Ca4PrO(BO3)3 (Cm): calculated and measured properties

Volume. Calculations give 12.52 Å³/atom with HSE06+D3, 12.21 Å³/atom with DFT (LDA), 13.15 Å³/atom with DFT-PBE, 12.88 Å³/atom with hybrid DFT (HSE06), 13.17 Å³/atom with B3LYP, 12.66 Å³/atom with DFT-PBEsol, 12.69 Å³/atom with r2SCAN+rVV10, 12.73 Å³/atom with r2SCAN+D4, 13.5 Å³/atom with BLYP, 12.89 Å³/atom with revPBE+D3, 12.87 Å³/atom with PBE0, 12.84 Å³/atom with PBE+D3, 13.52 Å³/atom with revPBE and 12.83 Å³/atom with DFT (r2SCAN). In the lab it is 13.05 Å³/atom (296 K, diffraction).